tetragonal NiIr$_7$ (I4/mmm) was studied in MACE-MPA-0 (machine-learned potential) (remark: without LO-TO splitting), where its highest zone-center phonon equals 184 cm-1. tetragonal SrPt$_2$P$_2$ (I4/mmm) was studied in PET-OMat-S (machine-learned potential) (remark: without LO-TO splitting), where its highest zone-center phonon equals 249 cm-1. rhombohedral CuAs$_2$PtO$_6$ (R3) was studied in MACE-MPA-0 (machine-learned potential) (remark: without LO-TO splitting), where its highest zone-center phonon equals 659 cm-1. hexagonal Pd$_2$Ge$_3$ (P6$_3$/mmc) was studied in DFT (r2SCAN) (remark: without LO-TO splitting), where its highest zone-center phonon equals 219 cm-1. LiAsO2 (P21/m) was studied in rev-vdW-DF2 (remark: without LO-TO splitting), where its highest zone-center phonon equals 839 cm-1. Within PBEsol+D3(BJ), antifluorite Mg$_2$Si (+0.8% uniaxial strain parallel to [111]) (remark: without LO-TO splitting) is found to have a highest zone-center phonon of 302 cm-1. In the lab, unstrained Mg2Si (Fm-3m) shows a highest zone-centre phonon of 267 cm⁻¹ (at 300 K). monoclinic ZrNbV$_4$ (Cm) was studied in PET-OMAD-S (machine-learned potential) (remark: without LO-TO splitting), where its highest zone-center phonon equals 321 cm-1. Within hybrid DFT (HSE06), Nb5W4Ta (P4/mmm) (remark: without LO-TO splitting) is found to have a highest zone-center phonon of 265 cm-1.